At the PBEsol level, tungsten disulfide (WS₂) (#14) shows an a of 6.098 Å, a lattice parameter b of 5.967 Å, a c of 6.183 Å, a mass per unit volume of 8.184 g/cm3, an average nearest-neighbour interatomic distance of 2.352 Å and an interaxial angle β in the conventional cell of 116.6 °. As measured, WS2 (P63/mmc) has a density of 7.4 g/cm³. At the PBE level, AlGaO₃ (aluminum gallium oxide) (#161) shows a mass per unit volume of 5.120 g/cm3, an average nearest-neighbour interatomic distance of 1.901 Å, an a of 4.937 Å, a c of 13.34 Å and an average nearest-neighbor distance at the 6-coordinate Al site of 1.941 Å. According to r2SCAN, NaFeNb2O6 (P4/mmm) (at 2.5 GPa) has a density of states within about 0.2 eV of the Fermi energy of 0.357 states/eV per atom, a spin polarization around the Fermi energy of -58.73 % and a max. atomic spin moment ms of 3.298 μB. At the PBEsol level, double perovskite Ba₂CaTeO₆ shows a ⟨ε∞⟩ of 4.009 and a softest optical mode frequency at q = 0 (negative if unstable) of -54.46 cm^-1. At the PBEsol+D3(BJ) level, K4SnS4 (P-43m) (+1.5% biaxial strain in the (001) plane) shows a strain-induced change in total energy of 1.636 meV atom⁻¹ and a mean in-plane stress (negative in compression) of 0.722 GPa. At the SevenNet-0 (machine-learned potential) level, TiNbO₄ (titanium niobium oxide) (#4) shows an E_form of -2.64 eV per atom. According to PBE, AlSb (F-43m) (at 0.5 GPa) has a V/N of 29.8 Å3/atom. Measurements on AlSb (F-43m) at ambient pressure find a volume of 28.86 Å³/atom (diffraction). At the r2SCAN level, intermetallic CaAu₃ (#139) shows an E_form of -0.56 eV per atom. According to PBE+D3(BJ), LiAgF2 (R-3m) (-2% uniaxial strain along [1-100]) has a computed bandgap of 1.82 eV. According to PET-OMat-S+D3(BJ) (machine-learned potential), NaNdS₂ (sodium neodymium sulfide) (#166) ((0001) biaxial strain, ε = +0.5%) has a strain-induced change in total energy of 0.390 meV atom⁻¹ and a mean in-plane stress (negative in compression) of 0.534 GPa. According to PBE, HfNb3N4 (P-6m2) has a density of states within about 0.2 eV of the Fermi energy of 0.184 states/eV per atom. At the SevenNet-l3i5 (machine-learned potential) level, NaAgPdH₄ (sodium silver palladium hydride) (#131) (remark: doubtful: it relaxed to a cell whose proportions differ from the given one's by over 8%) shows an E_form of 0.02 eV per atom. According to r2SCAN, ordered Hg₀.₇₅Zn₀.₂₅ (#139) (remark: doubtful: it includes the strain energy of another functional's geometry) has an E_form of 0.18 eV per atom. At the PBEsol level, tungsten tetraboride (WB₄) (#71) shows a density of states within about 0.2 eV of the Fermi energy of 0.083 states/eV per atom, a shear modulus (VRH average) of 259.8 GPa and a Young's modulus (Voigt–Reuss–Hill average) of 605.8 GPa. According to r2SCAN, lithium zinc thiophosphate (LiZnPS₄) (#82) has a softest optical mode frequency at q = 0 (negative if unstable) of 86.52 cm^-1, a ⟨ε∞⟩ of 4.530, a long-wavelength refractive index n∞ averaged over polarisation directions of 2.128 and a birefringence (ne − no) of 0.018. At the PBE level, In2GaAlO6 (R3) shows a computed bandgap of 2.01 eV.